Simulation summary

GaMnFe2 (Fm-3m) was studied in revPBE (remark: in its own antiferromagnetic order), where its net magnetization equals 0.00 μ_B/atom.
MgEu9B20O41S2 (P63/m) was studied in r2SCANh, where its net magnetization equals 0.78 μ_B/atom.
B2 IrLu was studied in DFT (PBEsol), where its net magnetization equals 0.00 μ_B/atom.
Within rev-vdW-DF2, C15 Mo2Hf is found to have a net magnetization of 0.00 μ_B/atom.
CsOs2O6 (Fd-3m) was studied in DFT (PBE), where its net magnetization equals 0.00 μ_B/atom.
Within RPBE, PtGd (Pnma) is found to have a net magnetization of 3.58 μ_B/atom. In the lab, PtGd (Pnma) shows a saturation moment per atom of 3.35 μB (polycrystal, 4.2 K, spontaneous magnetization).
Within RPBE, WCoBa2O6 (Fm-3m) (remark: in its own antiferromagnetic order) is found to have a net magnetization of 0.00 μ_B/atom. Experiment gives it a saturation moment per atom of 0.21 μB (in a saturating field, 1.6 K, pulsed-field magnetization).
Within revPBE+D3, dicobalt boride (I4/mcm) is found to have a net magnetization of 0.64 μ_B/atom. In experiments on Co2B (I4/mcm), the saturation moment per atom is 0.507 μB (printed per 3d atom).